DFT results

- LaCrGe3 (space group P63/mmc): r²SCAN volume per atom 19.8 Å³ per atom; vs experimental value: volume 19.20 Å³/atom (295 K, diffraction)
- KZrRh5As2 (space group P4/mmm): GGA-PBE E_f -0.63 eV per atom
- RbGaO2 (space group R-3m, No. 166): r²SCAN E_f -1.77 eV per atom
- HfN electrode on a bilayer dielectric of 2.4-nm-thick HfO2 and 0.5-nm-thick SiO2 with 2 carbon and 1 nitrogen atoms in the oxygen plane: PBEsol rigid separation work of separation 8.71 J/m²
- Ir2Pt3Ga (space group C2/m, No. 12), (001) slab: r²SCAN surface energy per unit area 1.36 J/m²
- chalcopyrite ZnGeP2: HSE06+D3 calculated VBM–CBM gap 1.87 eV; vs experimental value: band gap 2.2 eV (chalcopyrite, 298 K)
- Na3PO4 (space group P-43n, No. 218): r²SCAN volume per atom 12.8 Å³ per atom
- ZnAl2O4 spinel (space group Fd-3m): PBE0 calculated E_g (direct) 6.72 eV, volumetric mass density 4.62 g/cc; vs experimental value: density 4.62 g/cm³ (gahnite, 298 K)
- NaCl-type ThP: r2SCAN+rVV10 net spin moment 0.00 μ_B/atom
- Cs2YbI2Cl2 (space group I4/mmm, No. 139): r2SCAN+rVV10 E_f -2.21 eV per atom
- RbGeI3 (space group Pna21): HSE calculated E_g (direct) 1.96 eV
- ZrW (space group Pm-3m, No. 221): GGA-PBE net spin moment 0.00 μ_B/atom